Computed values

cadmium zinc telluride (CdZn3Te4) (No. 38) by GGA-PBE -> unit-cell parameter a 4.432 Å, b-axis lattice constant 8.878 Å, c 12.57 Å, density ρ 5.500 g/cm3, mean nearest-neighbour distance 2.693 Å, shortest Zn–neighbor distance in the first coordination shell 2.659 Å
lithium vanadium fluoride (LiVF4) (No. 88), ferromagnetically ordered by GGA-PBEsol -> unit-cell parameter a 4.849 Å, c 9.723 Å, density ρ 3.889 g/cm3, mean nearest-neighbour distance 1.945 Å
sodium iron tin oxide (NaFeSn2O6) (No. 15), +1.6% (001) biaxial strain by r²SCAN (remark: not the ground state) -> unit-cell parameter a 11.70 Å, b-axis lattice constant 9.128 Å, c 5.698 Å, density ρ 4.879 g/cm3, mean nearest-neighbour distance 2.028 Å, shortest Fe–neighbor distance in the first coordination shell 2.019 Å
Sn3GeSi (R3m) by GGA-PBE -> unit-cell parameter a 4.421 Å, c 53.98 Å, density ρ 4.982 g/cm3, mean nearest-neighbour distance 2.633 Å, shortest Sn–neighbor distance in the first coordination shell 2.634 Å, largest Sn–ligand distance in the first coordination shell 2.888 Å
Cs4BiTaF12 (P-3m1), -2% uniaxial strain along [1-100] by GGA-PBE -> unit-cell parameter a 6.628 Å, c 10.98 Å, density ρ 4.513 g/cm3, mean nearest-neighbour distance 2.298 Å, shortest Cs–neighbor distance in the first coordination shell 2.846 Å, largest Cs–ligand distance in the first coordination shell 3.380 Å
Zr4Fe6AlSb (P-3m1), spins ferromagnetic by GGA-PBEsol -> unit-cell parameter a 5.026 Å, c 8.203 Å, density ρ 7.855 g/cm3, mean nearest-neighbour distance 2.582 Å
intermetallic Ir7Pt (No. 65), +1.2% (010) biaxial strain by r²SCAN -> unit-cell parameter a 5.526 Å, b-axis lattice constant 7.650 Å, c 5.530 Å, density ρ 21.88 g/cm3, mean nearest-neighbour distance 2.730 Å, shortest Pt–neighbor distance in the first coordination shell 2.744 Å
MoReS2Se2 (No. 187), +1.5% (0001) biaxial strain by r2SCAN+D3(BJ) -> unit-cell parameter a 3.242 Å, c 12.53 Å, density ρ 7.340 g/cm3, mean nearest-neighbour distance 2.467 Å, shortest S–neighbor distance in the first coordination shell 2.419 Å, largest S–ligand distance in the first coordination shell 2.419 Å
hafnium tungsten titanium oxide (Hf2WTiO8) (No. 6), -0.8% (001) biaxial strain by GGA-PBEsol -> unit-cell parameter a 4.732 Å, b-axis lattice constant 3.047 Å, c 9.610 Å, density ρ 8.588 g/cm3, mean nearest-neighbour distance 1.990 Å, shortest W–neighbor distance in the first coordination shell 1.906 Å
FeCoNi (P3m1) by GGA-PBE -> unit-cell parameter a 4.002 Å, c 2.438 Å, density ρ 8.517 g/cm3, mean nearest-neighbour distance 2.410 Å
cadmium mercury selenide (CdHgSe2) (No. 156), +0.5% (0001) biaxial strain by r²SCAN -> unit-cell parameter a 4.385 Å, c 7.084 Å, density ρ 6.630 g/cm3, mean nearest-neighbour distance 2.672 Å, shortest Se–neighbor distance in the first coordination shell 2.665 Å, largest Se–ligand distance in the first coordination shell 2.690 Å
rubidium gold selenide (RbAuSe) (No. 63), +4.5% (001) biaxial strain by GGA-PBEsol -> unit-cell parameter a 7.066 Å, b-axis lattice constant 8.734 Å, c 6.577 Å, density ρ 5.914 g/cm3, mean nearest-neighbour distance 2.786 Å, shortest Rb–neighbor distance in the first coordination shell 3.511 Å; vs lab value: RbAuSe (Cmcm): a = 6.782, b = 8.332, c = 6.744 Å (diffraction, on the paper's own axes)
niobium ruthenium oxide (NbRu3O8) (No. 65), +2% (100) biaxial strain by GGA-PBE -> unit-cell parameter a 6.614 Å, b-axis lattice constant 6.921 Å, c 5.938 Å, density ρ 6.404 g/cm3, mean nearest-neighbour distance 1.979 Å, shortest O–neighbor distance in the first coordination shell 1.896 Å
indium aluminum oxide (InAlO3) (No. 12) by GGA-PBE -> unit-cell parameter a 13.03 Å, b-axis lattice constant 3.196 Å, c 5.978 Å, density ρ 5.161 g/cm3, mean nearest-neighbour distance 1.855 Å, lattice parameter β (conventional cell) 101.1 deg
NiMoO3F2 (No. 63) by PBE+U -> unit-cell parameter a 3.580 Å, b-axis lattice constant 10.24 Å, c 9.858 Å
Sn4Ge3C (No. 215), +2.4% strain applied along the [111] axis by GGA-PBEsol -> unit-cell parameter a 5.865 Å, density ρ 5.805 g/cm3, mean nearest-neighbour distance 2.417 Å, shortest Sn–neighbor distance in the first coordination shell 2.289 Å, largest Sn–ligand distance in the first coordination shell 2.310 Å, mean transverse normal strain -0.544 %
rhombohedral potassium niobate (No. 160) by GGA-PBEsol -> unit-cell parameter a 5.657 Å, c 6.945 Å, density ρ 4.659 g/cm3, mean nearest-neighbour distance 2.072 Å; vs lab value: KNbO3 (orthorhombic, Amm2): density 4.617 g/cm³
strontium ruthenium tin oxide (Sr2RuSnO6) (No. 87) by GGA-PBEsol -> unit-cell parameter a 5.580 Å, c 8.107 Å, density ρ 6.461 g/cm3, mean nearest-neighbour distance 2.105 Å, shortest Sn–neighbor distance in the first coordination shell 2.048 Å, largest Sn–ligand distance in the first coordination shell 2.072 Å
intermetallic Ag2NiSn (No. 6) by GGA-PBE -> unit-cell parameter a 5.586 Å, b-axis lattice constant 4.483 Å, c 5.633 Å, density ρ 9.329 g/cm3, mean nearest-neighbour distance 2.672 Å, lattice parameter β (conventional cell) 97.12 deg
intermetallic LaMnCo (No. 74) by GGA-PBE -> unit-cell parameter a 5.381 Å, b-axis lattice constant 5.428 Å, c 7.141 Å, density ρ 8.049 g/cm3, mean nearest-neighbour distance 2.726 Å
cesium thallium bismuth fluoride (Cs2TlBiF6) (No. 225) by DFT-LDA -> unit-cell parameter a 9.521 Å, density ρ 6.104 g/cm3, mean nearest-neighbour distance 2.483 Å; vs lab value: a = 9.727 Å (diffraction)
scandium gallium aluminum oxide (ScGa2AlO6) (No. 146), ordering with R3 symmetry, 46% of pairs unlike by GGA-PBE -> unit-cell parameter a 5.084 Å, c 13.56 Å, density ρ 5.044 g/cm3, mean nearest-neighbour distance 1.939 Å
ruthenium nickel silicide (Ru3NiSi8) (No. 65), pressurized to 5 GPa by GGA-PBEsol -> unit-cell parameter a 7.995 Å, b-axis lattice constant 11.86 Å, c 3.502 Å, density ρ 5.865 g/cm3, mean nearest-neighbour distance 2.355 Å, ⟨d_NN⟩ (Ru site, 8-fold coordination) 2.423 Å
Ti2CSi (No. 59), pressurized to 3 GPa by r²SCAN -> unit-cell parameter a 2.982 Å, b-axis lattice constant 4.805 Å, c 7.248 Å, density ρ 4.344 g/cm3, mean nearest-neighbour distance 2.176 Å, avg. 1NN shell distance (Ti site) 2.293 Å
Pt3NiGe2Si2 (No. 6), +2.4% (001) biaxial strain by GGA-PBE -> unit-cell parameter a 5.796 Å, b-axis lattice constant 3.680 Å, c 5.897 Å, density ρ 11.16 g/cm3, mean nearest-neighbour distance 2.439 Å, shortest Ni–neighbor distance in the first coordination shell 2.379 Å
niobium pentoxide (Nb2O5) (No. 55) by r²SCAN -> unit-cell parameter a 5.489 Å, b-axis lattice constant 12.37 Å, c 3.546 Å, density ρ 3.667 g/cm3, mean nearest-neighbour distance 1.847 Å, shortest Nb–neighbor distance in the first coordination shell 1.793 Å; vs lab value: Nb2O5 (phase not stated): density 4.55 g/cm³
fluorite-type cobalt disilicide (No. 225), pressurized to 6 GPa by r²SCAN -> unit-cell parameter a 5.264 Å, density ρ 5.243 g/cm3, mean nearest-neighbour distance 2.279 Å, shortest Co–neighbor distance in the first coordination shell 2.279 Å, largest Co–ligand distance in the first coordination shell 2.279 Å, relative change in volume ΔV/V_0 -2.793 %; vs lab value: CoSi2 (cubic, Fm-3m) at ambient pressure: a = 5.364 Å, density 5 g/cm³
Mn2FeTe3 (R32) by GGA-PBE -> unit-cell parameter a 7.259 Å, c 16.62 Å, density ρ 7.203 g/cm3, mean nearest-neighbour distance 2.708 Å, shortest Fe–neighbor distance in the first coordination shell 2.626 Å, largest Fe–ligand distance in the first coordination shell 2.978 Å
InGaNAs (No. 156) by GGA-PBEsol -> unit-cell parameter a 3.746 Å, c 6.187 Å, density ρ 6.039 g/cm3, mean nearest-neighbour distance 2.131 Å, shortest As–neighbor distance in the first coordination shell 2.383 Å, largest As–ligand distance in the first coordination shell 2.641 Å
gadolinium monosulfide (GdS) (No. 225) by GGA-PBEsol -> unit-cell parameter a 5.521 Å, density ρ 7.472 g/cm3, mean nearest-neighbour distance 2.760 Å; vs lab value: a = 5.566 Å (cubic), density 7.26 g/cm³ (cubic)
intermetallic Ru6Rh7Co (No. 156), -1% (0001) biaxial strain by GGA-PBE -> unit-cell parameter a 2.688 Å, c 30.31 Å, density ρ 12.13 g/cm3, mean nearest-neighbour distance 2.643 Å, shortest Ru–neighbor distance in the first coordination shell 2.558 Å, largest Ru–ligand distance in the first coordination shell 2.699 Å
SnZrWSe6 (P3m1) by rev-vdW-DF2 -> unit-cell parameter a 3.673 Å, c 18.44 Å, density ρ 6.685 g/cm3, mean nearest-neighbour distance 2.652 Å, shortest Zr–neighbor distance in the first coordination shell 2.672 Å, largest Zr–ligand distance in the first coordination shell 2.677 Å